Formula; Space group; System; Method; Remark; Atomic volume [A^3/atom]; lab value
MgSiSb2; Pna2_1, No. 33; -; PBE+D3(BJ); -; 30.2; -
ordered VS1.5Se0.5; P-6m2, No. 187; biaxial ε_∥ = +3%, (0001) plane; PBE+D3(BJ); -; 17.9; -
TaSbO5; I4mm, No. 107; P = 7.5 GPa; PBE; -; 17.9; -
ordered Mg0.25Cd0.5Zn0.25O; P3m1, No. 156; biaxial ε_∥ = -1.5%, (11-20) plane; MACE-MPA-0 (machine-learned potential); -; 14.4; -
Pd3AlPb2Br2; Imm2, No. 44; -; rev-vdW-DF2; -; 24.4; -
In4Al2P3As3; Pmm2, No. 25; -; PBE; -; 25.9; -
GeTi2O6; C222, No. 21; -; PBEsol; -; 18.8; -
ordered InP0.5As0.5; P-4m2, No. 115; +2% [001] uniaxial strain; PBE; -; 28.2; -
NbAs (niobium arsenide); I4_1md, No. 109; biaxial ε_∥ = +2%, (001) plane; PBE; -; 18.2; unstrained NbAs (I41md): volume 17.39 Å³/atom (diffraction)
Th2BiN2; I4/mmm, No. 139; -; optB86b-vdW; -; 23.0; volume 22.62 Å³/atom (diffraction)
GeSi3C3Sn; Pmm2, No. 25; -; PET-MAD-S 1.6 (machine-learned potential); -; 13.5; -
ZnGaAlSe4; I-4; -; LDA; -; 22.9; -
MnB2 (manganese diboride); P6/mmm, No. 191; -; r2SCAN; "not the ground state; doubtful"; 8.0; volume 7.92 Å³/atom (diffraction)
Sr2SnZrO6; P4/mmm, No. 123; -; r2SCAN; -; 13.8; -
ZrCo6Ge3Si3; P-6m2, No. 187; P = 6 GPa; SevenNet-0 (machine-learned potential); -; 12.4; -
ordered Cs0.5K0.5; Pm-3m, No. 221; biaxial ε_∥ = -1%, (001) plane; r2SCAN; -; 98.3; -
Gd3RuAu5; R-3; -; PBE+U; -; 21.7; -
BiAlO3; Imma; -; r2SCAN; -; 10.8; -
NbWO4; Cmmm, No. 65; biaxial ε_∥ = -1.6%, (100) plane; LDA; -; 10.8; -
RuNiGe4; R-3m, No. 166; -; PBEsol; -; 15.9; -
Sc5InN6; Cmmm; -; SevenNet-l3i5 (machine-learned potential); -; 11.8; -
tetragonal perovskite PTO; -; -; LDA; -; 12.0; volume 12.62 Å³/atom (298 K, diffraction)
ordered Ge0.75Si0.25O2; Immm, No. 71; -; PBE; -; 9.3; -
LiAsBr4; C2/m; -; vdW-DF-cx; -; 26.7; -
WSeO6; P21; -; PET-OMat-S (machine-learned potential); -; 13.6; -
Cu6SeS5; P3m1, No. 156; -; PET-OMat-S (machine-learned potential); -; 17.6; -
Lu2Co12As7; P-6, No. 174; -; PBE; -; 13.3; -
ZnSnO2; Pm, No. 6; -; PBE; -; 15.9; -
ordered PtGe0.5Si0.5; P2_1/m, No. 11; biaxial ε_∥ = +3%, (010) plane; PBEsol; -; 15.9; -
Cd2SeTe; R-3m; -; PET-OMat-S (machine-learned potential); -; 26.3; -
B2 cesium auride; -; P = 8 GPa; PBE+D3(BJ); -; 27.9; CsAu (Pm-3m) at ambient pressure: volume 38.71 Å³/atom (diffraction)
Zn3P2 (zinc phosphide); Pn-3m, No. 224; -; PET-OMat-S (machine-learned potential); -; 18.7; Zn3P2 (P42/nmc): volume 18.59 Å³/atom (diffraction)